DFT results

Compound	Symmetry	Case	expt.	Functional	Remark	Result
KCdBiCl<sub>6</sub>	P312	-	-	r²SCAN+SOC	doubtful	harmonic average of the effective mass of holes over crystal directions 5.605 m₀
ZrAgAl	I4mm	-	-	OFR2	-	enthalpy of formation -0.3 eV per atom
MgZn3O4	P-43m	-	MgZn3O4 (alloy, P63mc): band gap 3.83 eV (film, optical absorption)	r2SCAN	-	calculated lowest direct band-gap energy E<sub>dir</sub> 1.831 eV
LaZrAu<sub>2</sub>Ge<sub>2</sub>	P-3m1	-	-	HSE06	-	bulk modulus K 105 GPa
Ca2La2Al3GaSi4	Cm	-	-	HSE06	-	DOS within ~0.4 eV of E<sub>F</sub> 0.347 states/eV per atom; energy of mixing ΔE<sub>mix</sub> (reference states: CaLaAl<sub>2</sub>Si<sub>2</sub> and CaLaGa<sub>2</sub>Si<sub>2</sub>, both in space group P-3m1) 0.900 meV atom⁻¹
Mg2RuGa3	R-3m	-1% biaxial strain in the (0001) plane	-	r2SCAN	-	strain along the (0001) plane normal 0.542 %
MgHfIrTl	F-43m	on the lattice of MgHfIrAl	-	HSE06	-	calculated electronic band gap 1.3 eV
SnGe3	R-3m	+1% uniaxial strain along [11-20]	-	PBEsol	-	softest optical mode frequency at q = 0 (negative if unstable) 36.49 cm-1
In<sub>2</sub>AlAs<sub>2</sub>N	Imm2	-	-	PET-OMat-S (machine-learned potential)	-	enthalpy of formation -0.2 eV per atom
Rh3Ga	Pm-3m	-	-	PBEsol	-	DOS within ~0.2 eV of E<sub>F</sub> 1.093 states/eV per atom; mean Fermi speed 2.907 10⁵ m/s; VRH shear modulus G 60.86 GPa; E<sub>VRH</sub> 168.7 GPa; C11 275.1 GPa; C12 230.8 GPa
Na2PbI4	Cmmm	-	-	r2SCAN	-	total (electronic + ionic) dielectric constant 10
LuScTe<sub>2</sub>BrCl	Pmm2	-1.5% biaxial strain in the (001) plane	-	rVV10	-	cell volume per atom 31 Å^3/atom
SrZrPd<sub>2</sub>	P4/mmm	-0.5% biaxial strain in the (001) plane	-	r2SCAN	-	DOS within ~0.2 eV of E<sub>F</sub> 0.628 states/eV per atom; mean Fermi speed 4.254 10⁵ m/s; strain energy per atom 0.575 meV atom⁻¹; mean in-plane normal stress in the tension-positive convention -0.725 GPa
Cs<sub>2</sub>LiInF<sub>6</sub>	P-3m1	+0.75% shear strain between [11-20] and [0001]	-	PBEsol	-	softest optical mode frequency at q = 0 (negative if unstable) 39.65 cm-1
CoAuNi	I4mm	-	-	SCAN+rVV10	-	DOS within ~0.2 eV of E<sub>F</sub> 0.889 states/eV per atom; mean Fermi speed 3.051 10⁵ m/s; electron spin polarization in an energy window around E<sub>F</sub> -71.94 %; maximum local spin moment 2.028 Bohr magnetons
InGeCrF<sub>6</sub>	P3	-	-	rVV10	-	conduction-band effective mass 1.44 m₀
Sc2CF2 MXene	P-3m1	on the lattice of In2CF2	-	r2SCAN	without LO-TO splitting	highest phonon wavenumber at q = 0 (without LO–TO splitting) 540 cm-1
CsPSSe<sub>2</sub>	Immm	-0.8% uniaxial strain along [100]	-	PET-OMAD-S (machine-learned potential)	-	strain energy per atom 0.173 meV atom⁻¹; uniaxial tensile stress (negative in compression) -0.235 GPa
Cu2Bi2O2SSe	P4mm	+1.2% uniaxial strain along [001]	unstrained BiCuOS0.5Se0.5 (alloy, P4/nmm): band gap 0.89 eV (infrared diffuse reflectance)	LDA	-	calculated electronic band gap 0.3 eV
La<sub>2</sub>AlZn	Cmmm	-	-	r²SCAN+D4+SOC	-	DOS within ~0.4 eV of E<sub>F</sub> 0.761 states/eV per atom
K<sub>4</sub>SSe	P4/mmm	-	-	r2SCAN	-	cell volume per atom 36 Å^3/atom
LaPdGe<sub>2</sub>Si	I4mm	+1% biaxial strain in the (100) plane	-	HSE06	doubtful	strain energy per atom 2.171 meV atom⁻¹
Ta<sub>3</sub>N	P-6m2	-	-	PBEsol	-	cell volume per atom 15 Å^3/atom
CaYCuSe<sub>3</sub>	Cmcm	-	-	PBEsol	-	conduction-band effective mass 0.81 m₀